Simulation summary

crystal  symmetry  case  functional  remark  result  measured
Bi₂CdRh₂Dy₂  P4̄m2, no. 115  -  DFT-PBEsol  -  enthalpy of formation -0.55 eV atom⁻¹  -
InAlS2  I-42d  -  a calculation of effective masses (r²SCAN on HSE06's structure, without spin-orbit coupling)  -  averaged hole mass from the r2SCAN meta-GGA 0.67 mₑ; conduction-band density of states effective mass 1.14 mₑ; electron effective mass in the lightest direction 0.44 mₑ; electron effective mass in the heaviest direction 0.51 mₑ; splitting between the lowest and next conduction bands at the conduction band minimum 1.09 eV; hole DOS mass 1.04 mₑ  -
SrIBr  Pnma  temperature: 300  r²SCAN+rVV10  -  largest eigenvalue of κ_lat (r2SCAN, phonon BTE, T = 300 K) 0.95 W m-1 K-1; smallest principal value of the lattice thermal conductivity tensor at 300 K from the Boltzmann transport equation with r²SCAN 0.93 W m-1 K-1; κ_ph anisotropy ratio (max/min, 300 K, r2SCAN-BTE) 1.02; directionally averaged lattice thermal conductivity κ_l at 300 K for a monoisotopic composition (Peierls–Boltzmann equation, r2SCAN) 0.94 W m-1 K-1; mean fractional phonon linewidth ⟨Γ/ω⟩ at T = 300 K from vdW-corrected r²SCAN 3.6 %; relative coherence contribution to the lattice thermal conductivity at 300 K (dispersion-corrected r2SCAN) 18 %  -
KLi2PS4  I-42m  -  DFT-r2SCAN  -  enthalpy of formation -1.13 eV atom⁻¹  -
anatase-type SnO2  I41/amd  -  DFT-r2SCAN  -  V/N 13.6 Å³/atom  SnO2 (P42/mnm): volume 11.92 Å³/atom (diffraction)
cesium hexafluorohafnate  P3̄m1, no. 164  -  r²SCAN+rVV10  -  enthalpy of formation -3.76 eV atom⁻¹  -
LiCaSc2C4  Immm  -  DFT-r2SCAN  -  V/N 12.8 Å³/atom  -
RhLaGeSi  Cmcm, no. 63  -  isotropic Eliashberg theory in PBEsol  -  isotropic Migdal–Eliashberg critical temperature 2.6 K  -
antiperovskite SnCo₃N  -  -  DFT-r2SCAN  -  √⟨v_F²⟩ 2.71 10⁵ m/s; majority-minus-minority spin difference in the squared Drude plasma frequency Δ(ω_p²) 3.2 eV²  -
chlorate of potash  Pnma, no. 62  -  DFT-HSE06  -  calculated E_g (direct) 7.34 eV  KClO3 (P21/m): band gap 8.0 eV (reflection and photoemission yield spectra)
GaMgCa₂N₃  Cm, no. 8  -  DFT-HSE06  -  calculated E_g (direct) 1.89 eV  -
IrRhO₄  Cmmm, no. 65  -  DFT-r2SCAN  the magnetic order is undecided  magnetic moment per atom 0.07 Bohr magnetons per atom  -
PdBr2  Pnnm  -  HSE06+D3  -  calculated bandgap energy 1.81 eV  -
Y2InH2  I4/mmm  -  DFT-r2SCAN  -  ρ_calc 5.59 g/cm^3; cohesive energy (E_coh) 3.83 eV atom⁻¹; DOS at the Fermi level 0.246 per eV per atom  -
KLi2Sb  Fm-3m  -  DFT-HSE06  -  calculated E_g (direct) 2.38 eV; ρ_calc 3.13 g/cm^3; energy above the convex hull of competing phases 78 meV per atom  -
TiZnAg₂S₄  I4̄, no. 82  -  r²SCAN+rVV10  -  enthalpy of formation -0.81 eV atom⁻¹  -
WAcN₃  R3c, no. 161  -  DFT-r2SCAN  -  V/N 13.6 Å³/atom  -
Na₂Al₂O₇B₂  R3, no. 146  -  DFT-r2SCAN  -  calculated bandgap energy 4.80 eV  -
Ru₃Sc₃GeAs₂  P6̄2m, no. 189  -  DFT-r2SCAN  -  magnetic moment per atom 0.00 Bohr magnetons per atom  -
SLAO  I4mm, no. 107  -  DFT-r2SCAN  -  high-frequency dielectric constant 4.01; min. optical phonon freq. (Γ point) 123 cm^-1; highest Γ-point phonon frequency including LO–TO splitting 714 cm^-1; average frequency of the IR-active modes 206 cm^-1  SrLaAlO4 (tetragonal, I4/mmm): electronic permittivity 4.2 (along a, infrared reflectance)
calcium metavanadate  C2/m, no. 12  -  DFT-r2SCAN  -  ρ_calc 3.10 g/cm^3; energy above the convex hull of competing phases -12 meV per atom; cohesive energy (E_coh) 5.98 eV atom⁻¹  -
CuSe₂Br  P2₁/c, no. 14  -  HSE06+D3  -  calculated bandgap energy 1.95 eV  -
SiAsBr  P2₁/m, no. 11  -  r²SCAN+rVV10  -  static dielectric constant 7.2  -
Pt₃Cs₂Te₂Se₂  R3m, no. 160  -  r²SCAN with spin-orbit coupling  -  spin splitting at the top of the valence band with the r2SCAN meta-GGA 12 meV; spin splitting at the bottom of the conduction band with the r2SCAN meta-GGA 43 meV; valley splitting Δ_v of the valence band edge at the r²SCAN level 12 meV  -
PtMo₂Mg  F4̄3m, no. 216  -  DFT-r2SCAN  -  ρ_calc 10.93 g/cm^3; energy above the convex hull of competing phases 448 meV per atom; cohesive energy (E_coh) 4.67 eV atom⁻¹; DOS at the Fermi level 0.35 per eV per atom  -
PbPd₄Mg₂Si  R3̄m, no. 166  -  DFT-r2SCAN  -  ρ_calc 9.03 g/cm^3; energy above the convex hull of competing phases 73 meV per atom; cohesive energy (E_coh) 3.97 eV atom⁻¹; DOS at the Fermi level 0.31 per eV per atom  -
Lu₄Nb₃O₁₆As  P4̄, no. 81  -  r²SCAN+rVV10  -  energy above the convex hull of competing phases 1 meV per atom  -
VCuK₂S₄  Fddd, no. 70  -  DFT-r2SCAN  -  enthalpy of formation -1.18 eV atom⁻¹  -
KBaN₆F  I4/mcm, no. 140  -  r²SCAN+rVV10  -  ρ_calc 3.13 g/cm^3; energy above the convex hull of competing phases 130 meV per atom; cohesive energy (E_coh) 4.46 eV atom⁻¹  -
LiSbO₂  C2/c, no. 15  -  DD-r²SCANH with spin-orbit coupling  -  calculated bandgap energy 2.43 eV  -
TlIBr₂  R3̄m, no. 166  -  r²SCAN+rVV10  -  ρ_calc 6.04 g/cm^3; energy above the convex hull of competing phases 43 meV per atom; cohesive energy (E_coh) 2.19 eV atom⁻¹  -
SnNa₂I₄  P1̄, no. 2  -  DFT-r2SCAN  -  magnetic moment per atom 0.00 Bohr magnetons per atom  -